Computed values

Formula	Space group	Case	Theory	Remark	Result	expt.
thallium lead sulfide Tl$_{2}$Pb$_{2}$S$_{3}$	C2/m	ε$_{biax}$ = +1% in the (001) plane	BEEF-vdW	-	E$_{strained}$ − E$_{unstrained}$ 0.987 meV atom⁻¹; mean biaxial stress (tension positive) 0.537 GPa	-
LaRh$_{2}$Si$_{2}$C	I4/mmm	-	HSE06	without LO-TO splitting	ω$_{max}$(Γ) 1050 1/cm	-
Sn$_{5}$SSe$_{3}$Te	R3m	-	r²SCAN	doubtful: the gap is so narrow that the bands may be inverted	electron band mass 0.15 mₑ	-
LiMoOsAl intermetallic	F-43m	ε$_{biax}$ = -1.2% in the (001) plane	LDA	-	density of states within about 0.2 eV of the Fermi energy 0.130 states/eV per atom; E$_{strained}$ − E$_{unstrained}$ 3.342 meV atom⁻¹; mean biaxial stress (tension positive) -3.255 GPa	-
zirconium titanium carbide Zr$_{2}$TiC	P-6m2	-	HISS	-	density of states within about 0.2 eV of the Fermi energy 0.407 states/eV per atom	-
TaN$_{2}$F$_{4}$	P-1	uniaxial [001] strain of +3%, laterally clamped	rVV10	-	density of states within about 0.2 eV of the Fermi energy 0.675 states/eV per atom; E$_{strained}$ − E$_{unstrained}$ 0.317 meV atom⁻¹; σ (uniaxial, tension positive) 0.335 GPa	-
silver platinum fluoride Ag$_{2}$PtF$_{6}$	R-3	strained +2.25% in shear between [1-100] and [0001]	PBEsol	without LO-TO splitting	ω$_{max}$(Γ) 555 1/cm	-
BaSrCuGa	R3m	-	PBEsol	doubtful	ħω_p,c 2.184 eV; out-of-plane (c-axis) ρλ product 30.73 10⁻¹⁶ Ω m²	-
Ag$_{3}$TaSSe$_{3}$	R3m	-	rSCAN	doubtful: it includes the strain energy of another functional's geometry	ΔH$_{f}$ -0.52 eV atom⁻¹	-
Ir$_{7}$Sn intermetallic	Fm-3m	-	LDA	-	computed energy band gap 0.00 eV	-
lithium palladium oxide Li$_{2}$PdO$_{2}$	Immm	-	PBEsol	-	lowest Γ-point phonon frequency excluding acoustic modes (imaginary reported as negative) 216.8 1/cm; average lattice thermal conductivity at 300 K 19.14 W m⁻¹ K⁻¹; Tr(κ$_{L}$)/3 at 300 K with zero isotopic mass variance 19.84 W m⁻¹ K⁻¹	-
ZrFe$_{3}$Co$_{2}$ intermetallic	Imm2	-	EAM (force field)	-	cell volume per atom 12.6 Å³ per atom	-
Co$_{2}$RuSn intermetallic	Fm-3m	-	LDA	-	cell volume per atom 13.0 Å³ per atom	-
wurtzite Si$_{0.5}$Ge$_{0.5}$	P6$_{3}$mc	ε$_{biax}$ = -1.2% in the (0001) plane	PBEsol on HSE06 bands+SOC	-	μ$_{e}$,⊥(300 K) along the strain-plane normal 479.9 cm2/V·s	-
BeSnPAs	I2$_{1}$2$_{1}$2$_{1}$	-	LDA	-	electron band mass 0.30 mₑ	-
cesium calcium arsenide CsCaAs	P4/nmm	-	optB88-vdW	-	computed lowest direct bandgap 1.683 eV	-
CoNi$_{5}$ intermetallic	P2/m	-	r²SCAN	-	cell volume per atom 10.6 Å³ per atom	-
AuAl intermetallic	P6/mmm	-	HSE06	-	computed energy band gap 0.00 eV	AuAl (monoclinic B31, P21/m): band gap 0 eV (metallic, no gap)
Ta	Im-3m	uniaxial [001] strain of +2%, laterally clamped	PBEsol	-	density of states within about 0.2 eV of the Fermi energy 1.360 states/eV per atom; mean carrier speed at the Fermi energy 5.901 10⁵ m/s; direction-averaged ω$_{p}$ 8.882 eV; free-carrier plasma energy in the ab plane 8.959 eV; ħω_p,c 8.725 eV; bulk resistivity × MFP, directional mean 4.229 10⁻¹⁶ Ω m²	unstrained Ta (Im-3m): plasma energy 7.2 eV (295 K, Drude fit), plasma energy 6.2 eV
yttrium copper zirconium sulfide Y$_{3}$CuZrS$_{7}$	P6$_{3}$mc	-	PBEsol	-	static dielectric constant 17.9	-
ordered Hf$_{0.5}$Ti$_{0.5}$S$_{2}$	Pmn2$_{1}$	-	TPSS	doubtful: it includes the strain energy of another functional's geometry	ΔH$_{f}$ -1.31 eV atom⁻¹	-
SrSiF	R-3m	-	RPA@r2SCAN	-	ΔH$_{f}$ -2.24 eV atom⁻¹	-
vanadium tin antimonide V$_{6}$SnSb	Pm-3	-	PET-OMat-S (machine-learned potential)	-	bulk modulus K 153 GPa	-
Sn2SeTe	Pmmn	on the lattice of Pb2SeTe	WC	-	density of states within about 0.2 eV of the Fermi energy 0.102 states/eV per atom	-